Simulation summary

Within r²SCAN, Pa14Ni8Cu42Al (P-6) is found to have an energy of formation of -0.1 eV per atom. Within r²SCAN+rVV10, HgPdCl6 (R-3) is found to have an energy of formation of -0.6 eV per atom. layered LiRhO2 (R-3m) was studied in r²SCAN, where its energy of formation equals -1.4 eV per atom. Within r²SCAN, Cs2ZrSCl4 (P4/mmm) is found to have an energy of formation of -2.2 eV per atom. Within r²SCAN, LiPt2Al4 (R-3m) is found to have an energy of formation of -0.9 eV per atom. Within r²SCAN, Pb2In2IBr5 (P1) is found to have an energy of formation of -0.9 eV per atom. Na2HgS2 (Ibam) was studied in r²SCAN, where its energy of formation equals -0.8 eV per atom. antifluorite Mg2Pb was studied in r²SCAN, where its energy of formation equals -0.2 eV per atom. When it is measured, the formation enthalpy is -0.1821 eV/atom (antifluorite, 300 K). Hf2GaSbPo2 (P-4m2) was studied in r²SCAN+rVV10, where its energy of formation equals -0.5 eV per atom. Within GGA-PBE, CeCoSi2 (Cmcm) is found to have an energy of formation of -0.8 eV per atom. LaBiOS2 (P4/nmm) was studied in rev-vdW-DF2, where its energy of formation equals -1.9 eV per atom. Ba2Mg2SiAs4 (Ibam) was studied in r²SCAN, where its energy of formation equals -0.9 eV per atom. Na3H3Se2S (P3m1) was studied in r²SCAN, where its energy of formation equals -0.7 eV per atom. Within GGA-PBE, Th2Pd2Se (I4/mmm) is found to have an energy of formation of -1.2 eV per atom. Within r²SCAN, Mg6IrGe2H6 (P-3m1) is found to have an energy of formation of -0.3 eV per atom. CsCl-type YRh was studied in r²SCAN, where its energy of formation equals -0.9 eV per atom. Experimentally, it has a formation enthalpy of -152.2 kJ/mol (powder, direct synthesis calorimetry at 1473 K). Within r²SCAN, Ti6OsSb (Pm-3) is found to have an energy of formation of -0.4 eV per atom. ScTe (P4/nmm) was studied in r²SCAN+rVV10, where its energy of formation equals -1.3 eV per atom. Within r²SCAN+rVV10, Li3Sn2Cl7 (P1) is found to have an energy of formation of -1.7 eV per atom. Within r²SCAN+rVV10, LiSn (P2/m) is found to have an energy of formation of -0.3 eV per atom. Experimentally, LiSn (ζ) has a formation enthalpy of -0.364 eV/atom. Li2Nb3Si4 (Amm2) was studied in r²SCAN, where its energy of formation equals -0.4 eV per atom. Within r²SCAN, CaY2Zn4Ge2 (P-3m1) is found to have an energy of formation of -0.6 eV per atom. BaCu8As4 (I4/m) was studied in r²SCAN, where its energy of formation equals -0.3 eV per atom. Within r²SCAN, Pr3Ta2N6 (I4/mmm) is found to have an energy of formation of -1.6 eV per atom.